| crystal | symmetry | system | theory | volume [Å³/atom] | measured |
|---|---|---|---|---|---|
| 2H delafossite silver indium oxide | - | - | PET-OMat-S+D3(BJ) (machine-learned potential) | 15.0 | AgInO2 (R-3m): volume 14.63 Å³/atom (diffraction) |
| magnesia | - | pressurized to 6 GPa | DFT (PBEsol) | 9.0 | MgO (Fm-3m) at ambient pressure: volume 9.35 Å³/atom (300 K, diffraction) |
| zinc-blende HgSe | F-43m | - | PET-OMAD-S (machine-learned potential) | 28.8 | volume 27.98 Å³/atom (diffraction) |
| wurtzite CdS | P63mc | +0.5% biaxial strain in the (0001) plane | Stillinger-Weber (force field) | 25.0 | unstrained CdS (P63mc): volume 25.12 Å³/atom (diffraction) |
| trigonal AlSc2N3 | P-3m1 | - | DFT (PBEsol) | 10.2 | - |
| IrO2 | P42/mnm | +0.8% biaxial strain in the (001) plane | SevenNet-l3i5 (machine-learned potential) | 11.1 | unstrained IrO2 (P42/mnm): volume 10.68 Å³/atom (diffraction) |
| zinc-blende boron phosphide | F-43m | - | DFT (PBE) | 11.7 | volume 11.77 Å³/atom (diffraction) |
| tetragonal AlBP2 | P-4m2 | - | PET-OMAD-S (machine-learned potential) | 15.7 | - |
| HfW3Al2C2 | P3m1 | - | r2SCAN meta-GGA | 13.9 | - |
| tetragonal ordered Mg0.5Hg0.5S | P-4m2 | -1% (001) biaxial strain | r2SCAN meta-GGA | 24.1 | - |
| trigonal Ga3Pt2 | P-3m1 | - | DFT (PBEsol) | 16.3 | volume 15.95 Å³/atom (diffraction) |
| rock-salt zirconium mononitride | Fm-3m | -3% (001) biaxial strain | r2SCAN meta-GGA | 11.5 | unstrained ZrN (Fm-3m): volume 11.99 Å³/atom (diffraction) |
| cubic Al4Os3Ru | Im-3m | - | PET-OMAD-S (machine-learned potential) | 13.3 | - |
| fcc strontium | - | - | r2SCAN meta-GGA | 56.8 | volume 56.32 Å³/atom (diffraction) |
| gallium antimonide | - | pressurized to 0.5 GPa | DFT-LDA | 27.9 | - |
| cubic ordered Zn0.25Hg0.75S | P-43m | - | DFT (PBEsol) | 23.8 | - |
| hcp Cd | P63/mmc | +0.8% uniaxial strain along [0001] | DFT (PBE) | 23.0 | unstrained Cd (P63/mmc): volume 21.59 Å³/atom (diffraction) |
| rhombohedral strontium nitride hydride | R-3m | - | DFT (PBEsol) | 19.2 | - |
| fluorite-type Ga2Au | - | - | DFT (PBE) | 19.8 | volume 18.57 Å³/atom (diffraction) |
| cubic boron arsenide | - | +1.2% (110) biaxial strain | AM05 | 13.9 | unstrained BAs (F-43m): volume 13.63 Å³/atom (diffraction) |
| Mo | Im-3m | +1.6% biaxial strain in the (001) plane | spline MEAM (force field) | 16.2 | unstrained Mo (Im-3m): volume 15.59 Å³/atom (diffraction) |
| cubic palladium silicide | Fm-3m | - | DFT-LDA | 14.7 | Pd2Si (P-62m): volume 13.94 Å³/atom (diffraction) |
| tetragonal AuPt | P4/mmm | - | DFT (PBEsol) | 15.9 | - |
| copper | - | -1.5% (001) biaxial strain | SevenNet-0 (machine-learned potential) | 11.7 | unstrained Cu (Fm-3m): volume 11.81 Å³/atom (diffraction) |